Calculated properties

Formula	Symmetry	System	Method	Remark	Result	measured
V2C	Fd-3m	-	r²SCAN	-	cell volume per atom 10.9 A^3/atom	V2C (Pbcn): volume 10.99 Å³/atom (diffraction)
rhombohedral In₄NAs₃	R3m	-	GGA-PBE	-	electronic DOS in a window of about ±0.2 eV centered on the Fermi energy 0.097 states/eV per atom	-
orthorhombic HfZr₂SnO₈	Pmm2	-	MACE-MPA-0 (machine-learned potential)	-	cell volume per atom 11.6 A^3/atom	-
trigonal CuCrTe₂	P3̄m1	-	HSE03	-	total magnetic moment per atom 0.77 μB/atom	-
monoclinic Ga₂Al₂NP₃	Cm	-	GFN1-xTB (tight binding)	-	Voigt–Reuss–Hill shear modulus 39.57 GPa; VRH-averaged elastic modulus E 100.7 GPa; maximum zone-centre phonon frequency ω_max of the modelled cell 439.8 cm-1; energy difference ΔE with respect to the C2 ordered configuration 4.170 meV/atom; Poisson's ratio from the Hill-averaged bulk and shear moduli 0.272; estimated Vickers hardness (empirical correlation) 5.976 GPa	-
rhombohedral InAlO₃	R32	+1.5% axial strain in the [0001] direction	GGA-PBEsol	-	ΔE vs. the undeformed cell 1.715 meV/atom; σ (uniaxial, tension positive) 3.599 GPa	-
KLaRu2Se6	P4/mmm	-	GGA-PBE	doubtful	electronic DOS in a window of about ±0.2 eV centered on the Fermi energy 1.046 states/eV per atom	-
Cu3Mn	Pmmm	-	GGA-PBEsol	-	total magnetic moment per atom 0.00 μB/atom	-